## RuPd5GeSi2 (Amm2, no. 38)
r²SCAN+SOC results
remark: doubtful: it includes the strain energy of another functional's geometry
formation energy: -0.51 eV per atom

## Pb3GeSe4 (C2/m)
LDA results
remark: doubtful: it includes the strain energy of another functional's geometry
formation energy: -0.25 eV per atom

## MgHfTiO5 (Cmc21)
r2SCAN results
formation energy: -3.48 eV per atom

## U2Ni3Al (P63/mmc, no. 194)
PBEsol results
formation energy: -0.28 eV per atom

## Mg4Sc5Ni (P4/mmm)
PBEsol results
formation energy: -0.12 eV per atom

## Li2PbMnCl6 (R-3, no. 148)
r2SCAN results
formation energy: -1.71 eV per atom

## CuRu5Pt2Zn2 (C2, no. 5)
HSE06 results
formation energy: 0.10 eV per atom

## Y4Zn4AlPb (P4/m, no. 83)
HSE06 results
remark: doubtful: it includes the strain energy of another functional's geometry
formation energy: -0.48 eV per atom

## BaMn2Bi2 (P21/m, no. 11)
SevenNet-l3i5 (machine-learned potential) results
remark: not the ground state; doubtful: it relaxed to a cell whose proportions differ from the given one's by over 8%
formation energy: -0.14 eV per atom

## Mo4Ru6CoNi (Cm)
SevenNet-0 (machine-learned potential) results
formation energy: 0.07 eV per atom

## BaIrSbO6 (P312, no. 149)
MACE-MPA-0 (machine-learned potential) results
formation energy: -1.73 eV per atom

## Au6Cu7 (R-3m)
r²SCAN+SOC results
remark: doubtful: it includes the strain energy of another functional's geometry
formation energy: 0.00 eV per atom

## Ba3Sr3Au4Zn4As8 (C2/m, no. 12)
PET-MAD-S 1.6+D3(BJ) (machine-learned potential) results
formation energy: -0.93 eV per atom

## MoWVReS8 (Cm, no. 8)
r²SCAN+D3(BJ) results
formation energy: -1.01 eV per atom

## RhCoCuAl3 (Amm2, no. 38)
rev-vdW-DF2 results
remark: doubtful: it includes the strain energy of another functional's geometry
formation energy: -0.62 eV per atom

## spinel CdAl2O4
TM results
formation energy: -2.53 eV per atom
experiment: formation enthalpy -1917 kJ/mol (298 K, Kubaschewski's thermochemical tables)